B2 AlNi, structure from r2SCAN relaxation
functional: RPA
formation energy per atom: -0.60 eV per atom
experiment: formation enthalpy = -120 kJ/mol, or -0.61 eV/atom (B2)

crocoite (CrO₄Pb)
functional: LAK, Reuss's bound, as under hydrostatic pressure
bulk modulus K: 49 GPa
experiment: bulk modulus = 57 GPa (powder, 295 K, X-ray diffraction in a diamond cell)

A15 AuNb₃
functional: revTPSS
local spin moment on Nb: 0.00 μB

C₂K₂MgO₆ (R3̄m)
functional: DFT-PBEsol
formation energy per atom: -1.97 eV per atom

A15 GeV₃
functional: revPBE
mean atomic volume: 13.7 Å^3/atom
experiment: volume = 13.48 Å³/atom (diffraction)

HgO₄S (Pmn2₁)
functional: DFT-r2SCAN
formation energy per atom: -1.13 eV per atom
experiment: formation enthalpy = -704.17 kJ/mol (298 K)

Li3NiCoMnO6 (C2)
functional: r²SCAN+U
remark: without LO-TO splitting
highest phonon wavenumber at q = 0 (without LO–TO splitting): 610 cm⁻¹

inverse spinel CuFe₂O₄ (Imma)
functional: B3LYP
low-frequency dielectric constant: 18.7
experiment: CuFe2O4 (I41/amd): static permittivity = 8.65 (298 K, real part, at 6.6 cm wavelength, slowly cooled)

YbVO4 (I41/amd)
functional: B3LYP
computed band-gap energy: 4.01 eV
experiment: optical gap = 3.79 eV (at an unstated temperature, by optical absorption, on a single crystal)

orthorhombic BF₄Na
functional: r²SCAN+D3
computed minimum direct band gap: 9.48 eV

weissbergite (TlSbS2) (P-1)
functional: r²SCAN+rVV10
low-frequency dielectric constant: 46.3
experiment: static permittivity = 11.891 (300 K)

B2 AlPd
functional: DFT-PBEsol
a-axis length: 3.043 Å
experiment: a = 3.049 Å (CsCl type, phase stable above 1128 K)